{"compound": "CoNi4Si10", "space_group": "C2/m", "system": "-2% [001] uniaxial strain", "method": "DFT (PBEsol)", "volume [Å³/atom]": 12.7}
{"compound": "CsKMoOF5", "space_group": "Imm2", "system": "+2% biaxial strain parallel to (010)", "method": "HSE06 hybrid DFT", "volume [Å³/atom]": 21.3}
{"compound": "Na3VTe4", "space_group": "P-43m", "method": "r²SCAN+SOC", "volume [Å³/atom]": 53.5}
{"compound": "Cd2Hg3S2Se3", "space_group": "Cm", "system": "-2.4% biaxial strain parallel to (100)", "method": "MACE-MPA-0 (machine-learned potential)", "volume [Å³/atom]": 28.4}
{"compound": "silver gallium sulfide", "space_group": "P-4m2", "method": "PET-OMat-S (machine-learned potential)", "volume [Å³/atom]": 22.0, "experiment": "AgGaS2 (I-42d): volume = 21.15 Å³/atom (diffraction)"}
{"compound": "PtZn2Sn", "space_group": "P63/mmc", "method": "DFT (PBEsol)", "volume [Å³/atom]": 17.4}
{"compound": "Pt5Au3", "space_group": "R-3m", "method": "EAM (force field)", "volume [Å³/atom]": 15.7}
{"compound": "lithium barium orthosilicate", "space_group": "I-42m", "method": "PET-OMat-S (machine-learned potential)", "volume [Å³/atom]": 12.8, "experiment": "Li2BaSiO4 (P63cm): volume = 12.55 Å³/atom (298 K, diffraction)"}
{"compound": "GeSb6S10", "space_group": "R-3m", "system": "at 1.5 GPa", "method": "rev-vdW-DF2", "volume [Å³/atom]": 22.9}
{"compound": "HfTi5Fe4Cu2", "space_group": "I4/mmm", "method": "MACE-MPA-0 (machine-learned potential)", "volume [Å³/atom]": 13.9}
{"compound": "Sn3Pb3S2Te4", "space_group": "Pm", "system": "-1% uniaxial strain along [100]", "method": "N12", "volume [Å³/atom]": 30.7}
{"compound": "B2 iron monoaluminide", "method": "DFT (PBEsol)", "volume [Å³/atom]": 11.5, "experiment": "volume = 12.32 Å³/atom (diffraction)"}